Simulation summary

- MgMnSe2 (magnesium manganese selenide) (No. 115), (001)-plane biaxial strain: -1%: LDA mean electron mass 1.78 electron masses
- Mo-Co-Ni-Pt compound Mo4Co2NiPt (No. 25): r2SCAN density of states within about 0.4 eV of the Fermi level 0.766 states/eV per atom
- MgCd2Hg2Te5 (Imm2): TPSS hole mass (harmonic mean over directions) 0.137 m_e
- InAlPAs (No. 156): LDA calculated band gap 0.8 eV
- Ti-Pd-Au-Zn compound Ti8PdAuZn2 (No. 139): PET-OMAD-S (machine-learned potential) elastic constant C44 90.30 GPa, Poisson's ratio (Hill average) 0.354, longitudinal speed of sound in a polycrystal 4.936 km/s, transverse speed of sound in a polycrystal 2.347 km/s, elastic Debye temperature 312.6 K
- V-Ta compound V3Ta5 (No. 123), (001)-plane biaxial strain: +2%: r2SCAN volume 17 Å³ per atom
- α-PbO (P4/nmm), -1% uniaxial strain along [110]: HSE06 calculated smallest direct gap 3.237 eV [lab value: unstrained PbO (P4/nmm): smallest direct gap = 2.84 eV (300 K, optical absorption)]
- ZrSeTe (No. 24), uniaxial strain ε = -0.5% along [010]: HSE06 calculated band gap 1.7 eV